Simulation summary

Crystal; Symmetry; Case; experiment; Functional; Remark; Result
PtSeS; P-3m1; -; -; PBE+D3(BJ); -; "elastic stiffness constant C44 48.82 GPa; Voigt-Reuss-Hill Poisson ratio ν_VRH 0.213"
Hf2Au; I4/mmm; +4.5% biaxial strain in the (001) plane, other dimensions held; -; revPBE; without LO-TO splitting; top zone-centre optical mode 145 1/cm
Mg3Cd3As4; P-42m; -; -; TASK; -; calculated bandgap energy 1.0 eV
Hf2Zr5N7; R-3m; -; -; DFT-LDA; -; density of states within about 0.4 eV of the Fermi energy 0.321 states/eV per atom
SnZnO2; P4mm; at 2 GPa; -; PBEsol+D3; -; calculated bandgap energy 1.0 eV
Sn2Cd2SeTe3; Pmm2; +2.4% [001] uniaxial strain; -; rev-vdW-DF2; -; "density of states within about 0.2 eV of the Fermi energy 0.220 states/eV per atom; elastic strain energy 2.633 meV per atom; σ_uniaxial (tensile > 0) 1.200 GPa"
CoAl3; Pm-3m; +3% uniaxial strain along [111]; -; CHGNet 0.3.0 (machine-learned potential); without LO-TO splitting; top zone-centre optical mode 359 1/cm
In3GaTe2Se2; -; atomically thin sheet; -; DFT-LDA; doubtful; electron affinity χ 4.5 eV
cristobalite-type BPO4; I-4; -; volume 10.38 Å³/atom (diffraction); GGA-PBE; -; average volume per atom 11 Å³/atom
Na3Cu5O4; Cm; -; -; GGA-PBEsol; -; average volume per atom 14 Å³/atom
Li2PbO3; Cmc2_1; -; -; MACE-MPA-0 (machine-learned potential); -; lowest optical phonon frequency at Γ (imaginary shown as negative) 75.68 1/cm
Sr2CuCl4I2; I4/mmm; under 1.5 GPa; -; rVV10; -; average volume per atom 30 Å³/atom
Mo3Se5S; -; atomically thin sheet, +0.75% in-plane biaxial strain; -; GGA-PBE; doubtful; electron affinity χ 4.2 eV
Pb7CaZr8O24; Pm-3m; -; -; MACE-MPA-0 (machine-learned potential); without LO-TO splitting; top zone-centre optical mode 800 1/cm
V6O13; C2/m; -1% biaxial strain in the (001) plane; unstrained V6O13 (C2/m): volume 11.49 Å³/atom (diffraction); GGA-PBE; -; average volume per atom 12 Å³/atom
BaSnZr2O6; Amm2; -; -; GGA-PBE; -; E_form -2.9 eV per atom
LiPbAlBi2; Pmmm; +1.2% biaxial strain in the (001) plane; -; GGA-PBEsol; -; "elastic strain energy 0.527 meV per atom; mean in-plane stress (negative in compression) 0.226 GPa"
ZrSeTe; -; sheet; -; rVV10; doubtful: it includes the strain energy of another functional's geometry; E_form -1.0 eV per atom
HfNbO4; P-4m2; -; -; GGA-PBEsol; -; E_form -3.0 eV per atom
Ti2Ta2NbVC6; Amm2; -; -; revTPSS; -; density of states within about 0.4 eV of the Fermi energy 0.383 states/eV per atom
MgLaLuO4; I4mm; -; -; MACE-MPA-0 (machine-learned potential); -; average volume per atom 13 Å³/atom
Cu2CdSnO4; P-3m1; +0.8% biaxial strain in the (11-20) plane; -; DFT-LDA; -; "elastic strain energy 1.026 meV per atom; mean in-plane stress (negative in compression) 1.615 GPa"
HfTi3Si4; Pmc2_1; -; -; GGA-PBE; -; average volume per atom 16 Å³/atom
Cu3Se2Te; P3m1; -; -; PET-OMAD-S (machine-learned potential); -; average volume per atom 20 Å³/atom
Ru2Ni; P4/nmm; -; -; r2SCAN meta-GGA; -; average volume per atom 13 Å³/atom
Nd2CrB4; Ibam; -; -; GGA-PBE; -; E_form 0.2 eV per atom
IrCoSi2; Pmn2_1; -; -; r2SCAN+rVV10; doubtful: it includes the strain energy of another functional's geometry; E_form -0.6 eV per atom
Sn2SSe; P4/mmm; lattice parameters set to Cd2SSe values; -; PW91; -; "G_VRH 37.57 GPa; Young's modulus E in the Hill approximation 101.0 GPa; elastic stiffness constant C11 159.5 GPa; elastic stiffness constant C12 136.9 GPa; elastic stiffness constant C13 27.95 GPa; elastic stiffness constant C33 270.5 GPa"
LuAlO3; I4/mcm; -; -; mBJ; -; calculated bandgap energy 6.1 eV
HfZrO4; R-3m; -; -; GGA-PBEsol; -; E_form -3.5 eV per atom
Cs2MoTlF6; Fm-3m; -; -; GGA-PBE; -; electron effective mass 0.60 m_0
polar orthorhombic ZrO2; -; -; ZrO2 (baddeleyite, P21/c): formation enthalpy -1100.6 kJ/mol; GGA-PBEsol; doubtful: it includes the strain energy of another functional's geometry; E_form -3.5 eV per atom